Simulation summary

We ran PBE0@PBE on a neutral B vacancy in a sheet of BN (under +1.6% of biaxial strain in its plane, 32-atom cell) and found that its calculated widest DOS gap near the Fermi level EF is 2.952 eV, its calculated energy gap between occupied and unoccupied states is 0.788 eV, its net magnetic moment of the simulation cell (spin only) is 3 μ_B and its largest local spin magnetic moment μ_spin is 0.295 μ_B.

We ran PET-OMat-S (machine-learned potential) on the (11-20) surface plane of GaIn2AsSb2 (#156) (6.6 Å film) and found that its surface formation energy is 0.40 J m-2.

We ran DFT-r2SCAN on neutral interstitial N in Co6WTa (#187) (24-atom cell) and found that its N(E) within ~0.4 eV of EF is 0.615 states/eV per atom, its spin polarization ratio near the Fermi energy is -10.29 %, its net magnetic moment of the simulation cell (spin only) is 9.233 μ_B and its largest local spin magnetic moment μ_spin is 0.815 μ_B.

We ran PBE+D3(BJ) on an As substitutional on C (next to 3 Si) in ordered Ge0.5Si0.5C (#156) (1 in 18) and found that its cell length a is 3.203 angstrom and its doped-site bond distance d_avg, averaged over the 3 nearest neighbours is 2.281 angstrom.

When a slab cut parallel to the (10-10) plane of TiAgGe (about 12 Å thick (on the ordered crystal's own axes), with Pd for the outermost Ag) is calculated with DFT-PBE, the electron work function is 3.76 eV.

When MoSi4C5 (#156) is calculated with DFT-r2SCAN (remark: doubtful: the average over energy may be far from the value at the Fermi level itself, and can even change the other way), the N(E) within ~0.4 eV of EF is 0.198 states/eV per atom.

When an As substitutional on Si (site 2 of 2) in Ge5Si (#156) (1 in 6) is calculated with SevenNet-0 (machine-learned potential), the substitution energy E_sub is 0.12 eV.

We ran DFT-PBE on an atomically thin sheet of C2AsPTe and found that its electron work function is 4.76 eV.

When the (0001) surface plane of Te-I (13.9 Å film) is calculated with DFT-PBE, the electron work function is 4.72 eV. As measured, Te (A8, P3121) has a work function of 4.76 eV (photoelectric).

We ran DFT-PBEsol on a Ge substitutional on Si in AlNaSi (#129) (1 in 8) and found that its N(E) within ~0.4 eV of EF is 0.154 states/eV per atom.

When a Zn substitutional on Ga in GaInO3 (#194) (1 in 6) is calculated with DFT-PBE, the net magnetic moment of the simulation cell (spin only) is 1 μ_B and the largest local spin magnetic moment μ_spin is 0.134 μ_B.

When a Bi substitutional on Sn in SnZnMgO4 (#74) (1 in 4) is calculated with DFT-PBEsol (remark: doubtful), the net magnetic moment of the simulation cell (spin only) is 0.228 μ_B and the largest local spin magnetic moment μ_spin is 0.041 μ_B.

We ran EAM (force field) on NiCu2Al (R-3m) (remark: without LO-TO splitting) and found that its ω_max(Γ) is 283 1/cm.

When a sheet of VSnS2Se2 (Pm) (2 layers) is calculated with PBE+D3(BJ), the calculated band gap is 0.00 eV.

When ordered Sn0.625Ge0.125Si0.25 (#121) is calculated with DFT-PBEsol, the E_form is 0.09 eV atom⁻¹.

When a sheet of 3R-WS2 (R3m) (1 layer) is calculated with optB88-vdW, the ionization potential (IP) is 5.93 eV. Measurements on WS2 (R3m) find an ionisation energy of 5.74 eV (film, 1 layer).

We ran DFT-PBEsol on the (11-20) surface plane of ordered AlAs0.25Sb0.75 (#160) (6.4 Å film) and found that its surface formation energy is 0.66 J m-2.

When the (110) surface plane of AuPt (#123) (8.0 Å film) is calculated with DFT-PBE, the electron work function is 5.50 eV.

We ran DFT-PBE on the (100) surface plane of FeB-type TiSi (#62) (6.5 Å film) and found that its nearest-neighbor distance averaged over all atoms is 2.451 angstrom, its geometric slab thickness excluding atomic radii is 4.856 angstrom and its shortest interatomic contact is 2.385 angstrom.

We ran DFT-PBEsol on an atomically thin sheet of ordered W0.5Mo0.5Se2 and found that its ionization potential (IP) is 5.25 eV.

We ran DFT-PBE on a neutral missing N atom (next to 2 Al, 3 Sc and 1 Y) in AlSc2Y2N5 (#8) (30-atom cell) and found that its avg. 1NN radial relaxation around the defect (+ outward, − inward) is 0.095 angstrom and its maximum change in position of a host atom is 0.139 angstrom.

We ran SCAN on neutral interstitial B in Al12Nb (#204) (26-atom cell, Al-rich) (remark: doubtful: it includes the strain energy of another functional's geometry) and found that its E_form is 0.39 eV.

We ran DFT-PBEsol on coesite (SiO2) and found that its E_form is -2.86 eV atom⁻¹. Experiment gives it a formation enthalpy of -906 kJ/mol (coesite).

We ran MACE-MPA-0 (machine-learned potential) on Al4Ga2InScO12 (#1) and found that its B0 is 158 GPa.